{"compound": "tungsten", "measured": "a = 3.165 Å (bcc, 298 K)", "method": "DFT-r2SCAN", "lattice constant a [Å]": 3.173}
{"compound": "tetragonal Bi2OS2", "space_group": "P4/nmm", "measured": "a = 3.961, c = 13.802 Å (tetragonal layered, CeOBiS2 type, 300 K, synchrotron powder XRD)", "method": "PBE+D3(BJ)", "lattice constant a [Å]": 3.950, "lattice constant c [Å]": 13.86, "density [g/cm³]": 7.651, "mean distance to the nearest neighbour [Å]": 2.508, "mean spacing of the layers [Å]": 13.86}
{"compound": "CuS2", "space_group": "Pa-3", "system": "Se substituting for S, 1 in 16", "method": "DFT (LDA)", "lattice constant a [Å]": 5.679, "mean distance from the doped site to its nearest neighbour [Å]": 2.176, "change in volume per atom [%]": 1.182}
{"compound": "Cs2PdC2", "space_group": "P-3m1", "system": "Ga substituting for C, 1 in 12", "method": "DFT-r2SCAN", "lattice constant a [Å]": 5.805, "lattice constant c [Å]": 5.273, "mean distance from the doped site to its nearest neighbour [Å]": 1.864, "change in volume per atom [%]": 4.289}
{"compound": "monoclinic cesium bisulfate", "measured": "a = 8.214, b = 5.809, c = 10.984 Å (296 K, X-ray diffraction, on the paper's own axes)", "method": "DFT-PBEsol", "lattice constant a [Å]": 8.172, "lattice constant b [Å]": 5.779, "lattice constant c [Å]": 11.03, "β of the conventional cell [°]": 119.6}
{"compound": "rhombohedral hafnium niobium carbide (HfNb3C4)", "space_group": "R-3m", "method": "DFT-PBEsol", "lattice constant a [Å]": 3.170, "lattice constant c [Å]": 31.10}
{"compound": "monoclinic Hf4Se7Te", "space_group": "Pm", "method": "PBE+D3(BJ)", "lattice constant a [Å]": 6.471, "lattice constant b [Å]": 3.727, "lattice constant c [Å]": 12.38}
{"compound": "rhombohedral indium manganese hydride (InMnH3)", "space_group": "R3m", "system": "Fe dopant on a Mn site, doped with 25% iron", "method": "DFT-PBEsol", "lattice constant a [Å]": 4.729, "lattice constant c [Å]": 6.150, "mean distance from the doped site to its 6 nearest neighbours [Å]": 1.697, "change in volume per atom [%]": -0.518}